Task: estimate the DFT-PBEsol result for the (010) monoclinic MgCaF4 surface (C2/c) (10.8-Å-thick slab).
Answer: surface energy σ 0.52 J/m2

Task: estimate the DFT-r2SCAN result for Sc substituting for Ca in BaCaTe4 (P4/nbm) (1 in 8).
Answer: a-axis lattice constant 7.024 Å, lattice constant c 8.511 Å, doped-site bond distance d_avg, averaged over the 8 nearest neighbours 3.146 Å and atomic volume change ΔΩ/Ω_0 -1.096 %

Task: estimate the r²SCAN+rVV10+SOC result for a 2D form of α-RuI3 (R-3) (1-layer).
Answer: electron affinity χ 5.41 eV

Q: What does DFT-PBEsol give for a Ni substitutional on Al in monoclinic NbAlO4 (substitution level 1/6)?
A: The a-axis lattice constant is 12.23 Å, the b is 3.768 Å, the lattice constant c is 6.454 Å, the doped-site bond distance d_avg, averaged over the 6 nearest neighbours is 1.940 Å and the atomic volume change ΔΩ/Ω_0 is 0.291 %.

Q: What does r²SCAN+SOC give for the (001) tetragonal In6Ir4Ba surface (I-42m) (9.9-Å-thick slab)?
A: The density of states N(E) averaged over approximately E_F ± 0.2 eV is 0.688 states/eV per atom.

Task: estimate the DFT (LDA) result for the (001) surface of SrCa2Ir (Cmcm) (13.8 Å film).
Answer: density of states N(E) averaged over approximately E_F ± 0.2 eV 0.432 states/eV per atom

In the lab, Sb2SeTe2 (alloy, R-3m) shows a band gap of 0.38 eV (4.2 K, infrared transmission).
Q: What does HSE12 give for Sb2SeTe2 (P2/m)?
A: The calculated bandgap energy is 0.60 eV.

Task: estimate the DFT-PBEsol result for the (10-10) trigonal CuRh3Fe2 surface (P-3m1) (10.8-Å-thick slab).
Answer: work function Φ 4.69 eV